First-principles data

Measurements on Pd2MnIn (phase not stated) find an ordered moment of 4.3 μB (for Mn, ordered, neutron diffraction). PBE predicts that Pd2MnIn (I4/mmm) has a maximum local magnetic moment of 3.99 Bohr magnetons, a magnetization of 0.00 T, an abs((N_↑ − N_↓)/(N_↑ + N_↓)) at EF of 0.0 % and an energy change from FM to the most stable non-FM ordering of -5 meV per magnetic atom. r2SCAN+U gives B₂FeO₆Ru (P1̄, no. 2) a maximum local magnetic moment of 3.56 Bohr magnetons, a magnetization of 0.00 T and an energy change from FM to the most stable non-FM ordering of -7 meV per magnetic atom. r2SCAN+U gives Cs₃MnO₅Si (Pmc2₁, no. 26) a maximum local magnetic moment of 3.11 Bohr magnetons, a magnetization of 0.00 T and an energy change from FM to the most stable non-FM ordering of -79 meV per magnetic atom. r2SCAN+U predicts that MnO₅Pb₄ (P2₁/m, no. 11) has a maximum local magnetic moment of 4.11 Bohr magnetons, a magnetization of 0.00 T and an energy change from FM to the most stable non-FM ordering of -43.9 meV per magnetic atom. PBE gives AlB₂O₆V (R3̄, no. 148) a maximum local magnetic moment of 1.57 Bohr magnetons, a magnetization of 0.27 T and an energy change from FM to the most stable non-FM ordering of 1 meV per magnetic atom. r2SCAN+U predicts that CrF4 (Imm2) (remark: the magnetic order is undecided) has a maximum local magnetic moment of 1.59 Bohr magnetons, a magnetization of 0.00 T and an energy change from FM to the most stable non-FM ordering of -4 meV per magnetic atom. r2SCAN predicts that MnZr2N3 (Immm) has a maximum local magnetic moment of 2.07 Bohr magnetons, a magnetization of 0.00 T, an abs((N_↑ − N_↓)/(N_↑ + N_↓)) at EF of 0.0 % and an energy change from FM to the most stable non-FM ordering of -24 meV per magnetic atom. r2SCAN predicts that Co₃CuTi₄ (Im3̄m, no. 229) has a maximum local magnetic moment of 1.50 Bohr magnetons, a magnetization of 0.18 T, an abs((N_↑ − N_↓)/(N_↑ + N_↓)) at EF of 50 % and an energy change from FM to the most stable non-FM ordering of 81.6 meV per magnetic atom. r2SCAN+U predicts that CoCr₂O₇ (C2, no. 5) has a maximum local magnetic moment of 2.58 Bohr magnetons, a magnetization of 0.00 T and an energy change from FM to the most stable non-FM ordering of -3 meV per magnetic atom. r2SCAN+U gives Ba₂Fe₃O₈Sm (P4/mmm, no. 123) (remark: 4f moments left out) a maximum local magnetic moment of 3.86 Bohr magnetons, a magnetization of 0.00 T and an energy change from FM to the most stable non-FM ordering of -247 meV per magnetic atom. r2SCAN gives Mn₂NpSi₂ (Immm, no. 71) a maximum local magnetic moment of 3.63 Bohr magnetons, a magnetization of 0.00 T, an abs((N_↑ − N_↓)/(N_↑ + N_↓)) at EF of 0.0 % and an energy change from FM to the most stable non-FM ordering of -137 meV per magnetic atom. r2SCAN+U predicts that CrLiMn₄O₆ (C2, no. 5) has a maximum local magnetic moment of 4.20 Bohr magnetons, a magnetization of 0.29 T and an energy change from FM to the most stable non-FM ordering of -52 meV per magnetic atom. r2SCAN+rVV10 predicts that Cs₂I₄Mn (P2₁/m, no. 11) has a maximum local magnetic moment of 4.39 Bohr magnetons, a magnetization of 0.00 T and an energy change from FM to the most stable non-FM ordering of -1 meV per magnetic atom. r2SCAN gives BiIrLaO₆ (P1̄, no. 2) a maximum local magnetic moment of 0.99 Bohr magnetons, a magnetization of 0.00 T and an energy change from FM to the most stable non-FM ordering of -80 meV per magnetic atom. Experimentally, Co3NPd (Pm-3m) has an ordered moment of 1.2 μB (film, for Co, magnetometry). PBE predicts that Co₃NPd (Pm3̄m, no. 221) has a maximum local magnetic moment of 1.53 Bohr magnetons, a magnetization of 1.10 T, an abs((N_↑ − N_↓)/(N_↑ + N_↓)) at EF of 73 % and an energy change from FM to the most stable non-FM ordering of 85 meV per magnetic atom. As measured, CeMnOSb (P4/nmm) has an ordered moment of 3.92 μB (for Mn, 2 K, neutron powder diffraction). r2SCAN gives CeMnOSb (P4/nmm, no. 129) a maximum local magnetic moment of 4.04 Bohr magnetons, a magnetization of 0.00 T and an energy change from FM to the most stable non-FM ordering of -176 meV per magnetic atom. r2SCAN gives IMn₂N (R3̄m, no. 166) a maximum local magnetic moment of 3.94 Bohr magnetons, a magnetization of 0.00 T and an energy change from FM to the most stable non-FM ordering of -371 meV per magnetic atom. PBE predicts that Fe₆Sn₆Zr (P6/mmm, no. 191) has a maximum local magnetic moment of 2.34 Bohr magnetons, a magnetization of 0.00 T, an abs((N_↑ − N_↓)/(N_↑ + N_↓)) at EF of 0.0 % and an energy change from FM to the most stable non-FM ordering of -34 meV per magnetic atom. r2SCAN+rVV10 gives CrSe₃Si (R3̄, no. 148) a maximum local magnetic moment of 2.92 Bohr magnetons, a magnetization of 0.00 T and an energy change from FM to the most stable non-FM ordering of -4 meV per magnetic atom. r2SCAN+U predicts that MnO₆TbW (P2₁, no. 4) (remark: 4f moments left out) has a maximum local magnetic moment of 3.33 Bohr magnetons, a magnetization of 0.00 T and an energy change from FM to the most stable non-FM ordering of -3 meV per magnetic atom. r2SCAN+U+rVV10 predicts that BBaMnO₄ (Pnma, no. 62) (remark: the magnetic order is undecided) has a maximum local magnetic moment of 3.28 Bohr magnetons, a magnetization of 0.53 T and an energy change from FM to the most stable non-FM ordering of 0.0 meV per magnetic atom. r2SCAN predicts that Gd₃In₄Rh₂ (P6̄2m, no. 189) has a maximum local magnetic moment of 7.11 Bohr magnetons, a magnetization of 0.00 T, an abs((N_↑ − N_↓)/(N_↑ + N_↓)) at EF of 0.0 % and an energy change from FM to the most stable non-FM ordering of -2 meV per magnetic atom. r2SCAN+U gives Ag₃F₁₄Ti₂ (P1̄, no. 2) a maximum local magnetic moment of 0.48 Bohr magnetons, a magnetization of 0.00 T and an energy change from FM to the most stable non-FM ordering of -36.5 meV per magnetic atom. r2SCAN+rVV10 gives CsNbCl3 (P63/mmc) a maximum local magnetic moment of 1.51 Bohr magnetons and a magnetization of 0.00 T. r2SCAN+rVV10 predicts that As₂Cu₃MnRb (Pnma, no. 62) (remark: the magnetic order is undecided) has a maximum local magnetic moment of 3.83 Bohr magnetons, a magnetization of 0.00 T, an abs((N_↑ − N_↓)/(N_↑ + N_↓)) at EF of 0.0 % and an energy change from FM to the most stable non-FM ordering of 0.0 meV per magnetic atom. PBEsol predicts that B₆Co₈Ni₁₃Sc₂ (Fm3̄m, no. 225) has a maximum local magnetic moment of 0.66 Bohr magnetons, a magnetization of 0.32 T, an abs((N_↑ − N_↓)/(N_↑ + N_↓)) at EF of 50 % and an energy change from FM to the most stable non-FM ordering of 9 meV per magnetic atom. r2SCAN+U+rVV10 gives F₄MgMn (P2/c, no. 13) (remark: the magnetic order is undecided) a maximum local magnetic moment of 4.25 Bohr magnetons, a magnetization of 0.00 T and an energy change from FM to the most stable non-FM ordering of 0.0 meV per magnetic atom. r2SCAN predicts that EuNbO₄ (I4₁/amd, no. 141) (remark: the magnetic order is undecided) has a maximum local magnetic moment of 5.92 Bohr magnetons, a magnetization of 0.00 T and an energy change from FM to the most stable non-FM ordering of 0.0 meV per magnetic atom. PBE gives CrN₃Sm₂ (Immm, no. 71) (remark: 4f moments left out) a maximum local magnetic moment of 1.53 Bohr magnetons, a magnetization of 0.00 T, an abs((N_↑ − N_↓)/(N_↑ + N_↓)) at EF of 0.0 % and an energy change from FM to the most stable non-FM ordering of -37 meV per magnetic atom. r2SCAN+rVV10 predicts that Cl₆Cs₂CuHg (P4₂/mnm, no. 136) has a maximum local magnetic moment of 0.54 Bohr magnetons, a magnetization of 0.00 T and an energy change from FM to the most stable non-FM ordering of -2 meV per magnetic atom. r2SCAN gives CuO₆RuSr₂ (I4/m, no. 87) a maximum local magnetic moment of 1.28 Bohr magnetons, a magnetization of 0.00 T, an abs((N_↑ − N_↓)/(N_↑ + N_↓)) at EF of 0.0 % and an energy change from FM to the most stable non-FM ordering of -29 meV per magnetic atom. r2SCAN gives CaFeN₃Si (Cc, no. 9) a maximum local magnetic moment of 3.39 Bohr magnetons, a magnetization of 0.00 T and an energy change from FM to the most stable non-FM ordering of -295 meV per magnetic atom.